Compound & Symmetry & Case & Theory & Remark & Result & observed \\
\hline
CuPt-ordered In$_{0.5}$Ga$_{0.5}$As & R3m & - & CHGNet 0.3.0 (machine-learned potential) & - & volume 26.6 A^3/atom & - \\
Mg2SnGeO6 & Amm2 & 2 + 2 superlattice & revM11 & - & median optical transition energy 18.41 eV & - \\
BaMg2Sb2 & I4/mmm & - & SG4 & - & E$_{f}$ -0.73 eV atom⁻¹ & - \\
orthorhombic Ti$_{3}$Ta & Pmmn & - & PET-OMAD-S (machine-learned potential) & doubtful: it relaxed to a cell whose proportions differ from the given one's by over 8% & E$_{f}$ 0.04 eV atom⁻¹ & - \\
cubic calcium titanium trioxide & - & - & hybrid DFT (HSE06) & - & volume 11.4 A^3/atom & CaTiO3 (Pnma): volume 11.18 Å³/atom (diffraction) \\
tetragonal LaSmMn$_{2}$Ga$_{2}$ & P4mm & (1,1) superlattice & DFT (PBEsol) & - & E$_{f}$ -0.19 eV atom⁻¹ & - \\
tetragonal GdZn$_{2}$SiGe & P4/mmm & (1,1) superlattice & BEEF-vdW & - & magnetic moment 1.39 μB/atom & - \\
FeCoRuGe & F-43m & 1 + 1 superlattice & PBEsol+DMFT & - & long-time d-shell moment in the paramagnet (maximum over sites) 2.651 μ_B; maximum instantaneous local moment of a d shell 2.833 μ_B & - \\